formula & space group & system & theory & V/N [Å³ per atom] & expt. \\
\hline
ZrHfBa2O6 & P4/mmm, no. 123 & -1.6% biaxial strain in the (001) plane & DFT-PBEsol & 14.2 & - \\
Al3NiRu2 & P-3m1, no. 164 & at 7.5 GPa & DFT (r2SCAN) & 12.3 & - \\
InAu2Y3 & P4/mmm, no. 123 & +1% biaxial strain in the (100) plane & MS-B86bl & 24.6 & - \\
ZrSc4Cd & P4/mmm, no. 123 & - & hybrid DFT (HSE06) & 23.8 & - \\
Ga4ScN5 & I4/m, no. 87 & - & PET-MAD-S 1.6 (machine-learned potential) & 9.7 & - \\
In4NP2As & R3m, no. 160 & at 6 GPa & PET-MAD-S 1.6 (machine-learned potential) & 22.0 & - \\
WMoCo2 & Cmmm & - & MACE-MPA-0 (machine-learned potential) & 13.0 & - \\
SnGe2C & R3m, no. 160 & at 2 GPa & r2SCAN+SOC & 18.9 & - \\
TiIr7 & Fm-3m & - & SevenNet-l3i5 (machine-learned potential) & 14.4 & - \\
IrPTe & Pca21 & - & PET-MAD-S 1.6 (machine-learned potential) & 18.7 & - \\
Ga2InP2As & I-4m2, no. 119 & - & BEEF-vdW & 23.9 & - \\
InHgZrHf & I4/mmm, no. 139 & at 15 GPa & DFT (LDA) & 18.1 & - \\
BiLuRb2S4 & P2/m, no. 10 & at 4 GPa & r2SCAN+rVV10+SOC & 25.2 & - \\
TaWRu4Ir2 & C2/m & - & hybrid DFT (HSE06) & 14.2 & - \\
Ga3AlP2As2 & R3m & - & PET-OMat-S (machine-learned potential) & 22.3 & - \\
ZnLiKSe2 & I-4m2, no. 119 & - & PET-OMat-S (machine-learned potential) & 24.0 & - \\
AgNa4I5 & Immm, no. 71 & - & rev-vdW-DF2 & 32.0 & - \\
Cd2Pb2S3Se & R-3m, no. 166 & - & DFT (r2SCAN) & 24.0 & - \\
Al2Ga3P3Sb2 & Imm2, no. 44 & - & PET-OMat-S (machine-learned potential) & 24.1 & - \\
CaY2InS & P4/mmm & - & WC & 27.3 & - \\
Zn3CdMgO5 & R3m, no. 160 & - & Hartree-Fock+SOC & 12.9 & - \\
Al2ZnAuY & I4mm, no. 107 & - & N12 & 18.6 & - \\
Pb5Si2C & P3m1, no. 156 & - & DFT (r2SCAN) & 27.9 & - \\
VRh & Cmmm & - & DFT (LDA) & 12.9 & VRh (P4/mmm): volume 13.58 Å³/atom (diffraction) \\